## tetragonal RbSr3AsSe2 [P4/mmm]
DFT (PBEsol) results
remark: without LO-TO splitting
maximum zone-center phonon frequency (no LO-TO splitting): 186 cm⁻¹

## Cd5SeTe4 [R3m], +1.6% biaxial strain in the (0001) plane
DFT (PBEsol) results
volume per atom: 33.6 Å³ per atom

## trigonal KZnLaH6 [P3m1], +1.5% shear strain between [0001] and [1-100]
PBE0@PBE results
theoretical min. direct gap: 3.815 eV

## EuGeP2 [P3m1]
PET-OMat-S (machine-learned potential) results
formation energy: -0.27 eV atom⁻¹

## orthorhombic Ag2CuSn [Pmm2], at 15 GPa
DFT (PBE) results
longest Ag–X distance (X = first-shell neighbor): 2.906 Å
relative volume change: -11.70 %

## rhombohedral GeBi2Te4 [R3m]
rVV10 results
formation energy: -0.18 eV atom⁻¹
experiment: GeBi2Te4 (R-3m): formation enthalpy -149.8 kJ/mol (powder, 298 K, EMF of concentration cells)

## hexagonal SiGe [P-6m2]
DFT (r2SCAN) results
volume per atom: 21.3 Å³ per atom

## beta-Sn
DFT (r2SCAN) results
a: 5.876 Å
unit-cell edge length c: 3.196 Å
ρ_calc: 7.145 g cm⁻³
mean NN distance: 3.045 Å
experiment: a = 5.831, c = 3.182 Å (white tin, tetragonal), density 7.3 g/cm³ (A5, 298 K)

## orthorhombic SnPb2SiGe4 [Amm2], +1.5% biaxial strain in the (010) plane
DFT (r2SCAN) results
volume per atom: 28.8 Å³ per atom

## zinc-blende GaAs [F-43m]
DFT (PBE) results
theoretical min. direct gap: 0.378 eV
experiment: band gap 1.43 eV (bulk)

## tetragonal SnPbO2 [P4mm], -4.5% biaxial strain in the (001) plane
PBE+D3(BJ) results
out-of-plane strain normal to (001): 5.030 %

## BaPbSn2O6 [P4/mmm]
DFT (PBEsol) results
electron band mass: 0.17 m_0

## trigonal In2Ga6Se5S3 [P3m1]
HSE06@PBE results
theoretical energy gap: 1.44 eV

## MnCoNiGe [F-43m]
DFT (PBEsol) results
D(E) averaged from about 0.2 eV below to about 0.2 eV above EF: 0.951 states/eV per atom
mean Fermi speed: 2.875 10⁵ m/s
spin polarisation of the electronic states near the Fermi level: -44.17 %
highest spin moment of any atom: 3.089 μB

## monoclinic CoVAsO6 [Cc]
r²SCAN+rVV10 results
magnetization M: 0.33 μ_B/atom

## orthorhombic MgCdZn2O4 [Pmm2], -3% biaxial strain in the (100) plane, other dimensions held
DFT (LDA) results
remark: doubtful
average ε∞: 4.991
directionally averaged long-wavelength refractive index: 2.234

## Ag [Im-3m]
DFT (PBE) results
volume per atom: 18.0 Å³ per atom
experiment: Ag (Fm-3m): volume 16.87 Å³/atom (diffraction)

## tetragonal Pb2ZrTiO6 [P4mm]
CHGNet 0.3.0 (machine-learned potential) results
remark: doubtful: it relaxed to a cell whose proportions differ from the given one's by over 8%
volume per atom: 14.6 Å³ per atom

## Na2PtH6 [Fm-3m], +3% biaxial strain in the (001) plane, other dimensions held
GLLB-SC results
theoretical min. direct gap: 6.759 eV

## CsCuSnN2 [P-4m2]
DFT (PBEsol) results
ρ_calc: 5.823 g cm⁻³
mean NN distance: 2.345 Å
a: 3.761 Å
unit-cell edge length c: 6.917 Å
average of the 4 shortest interatomic distances from the Sn site: 2.177 Å

## rhombohedral TaNbC2 [R-3m], -0.5% biaxial strain in the (0001) plane
MS2 results
D(E) averaged from about 0.2 eV below to about 0.2 eV above EF: 0.316 states/eV per atom
mean Fermi speed: 7.892 10⁵ m/s

## inverse trirutile Cr2WO6 [P4_2/mnm], spins alternating (100) planes
RPBE results
D(E) averaged from about 0.4 eV below to about 0.4 eV above EF: 0.165 states/eV per atom
highest spin moment of any atom: 2.530 μB
experiment: Cr2WO6 (tetragonal, P42/mnm): ordered moment 2.1 μB (for Cr, neutron diffraction)

## YAlSe3 [R-3c]
DFT (PBE) results
theoretical energy gap: 0.71 eV

## tetragonal Nb2S5 [I4/mmm], at 6 GPa
DFT (PBEsol) results
volume per atom: 24.3 Å³ per atom

## rhombohedral Hf5Al2C3 [R-3m], -1.2% biaxial strain in the (0001) plane
DFT (PBE) results
remark: doubtful
D(E) averaged from about 0.2 eV below to about 0.2 eV above EF: 0.251 states/eV per atom

## GeSi3O8 [C2/m]
DFT (PBEsol) results
remark: doubtful: it includes the strain energy of another functional's geometry
formation energy: -2.47 eV atom⁻¹

## marcasite-type RuAs2 [Pnnm], +2.4% biaxial strain in the (001) plane
GW (G₀W₀@PBE) results
theoretical energy gap: 0.66 eV
experiment: unstrained RuAs2 (Pnnm): band gap 0.8 eV (powder, 300 K, optical reflectance)

## orthorhombic Ga2InAsSb2 [Imm2]
PET-OMat-S (machine-learned potential) results
Hill shear modulus: 26.35 GPa
polycrystalline Young's modulus (Hill): 66.26 GPa
Voigt-Reuss-Hill Poisson ratio ν_VRH: 0.257
Vickers hardness predicted by an empirical model: 3.980 GPa
longitudinal wave speed cL in a polycrystal: 3.891 km s⁻¹
S-wave velocity of the polycrystalline material: 2.225 km s⁻¹

## hexagonal BiTeCl [P6_3mc], -0.75% uniaxial strain along [0001]
rVV10 results
remark: without LO-TO splitting
maximum zone-center phonon frequency (no LO-TO splitting): 186 cm⁻¹

## tetragonal RuNiAl2 [P4/mmm], -3% biaxial strain in the (001) plane
DFT (r2SCAN) results
theoretical energy gap: 0.00 eV

## K4SnP2 [R-3m]
DFT (PBEsol) results
volume per atom: 35.8 Å³ per atom

## alpha-Si3N4 [P31c], -0.8% biaxial strain in the (0001) plane
MACE-MPA-0 (machine-learned potential) results
volume per atom: 10.5 Å³ per atom
experiment: unstrained Si3N4 (P31c): volume 10.49 Å³/atom (diffraction)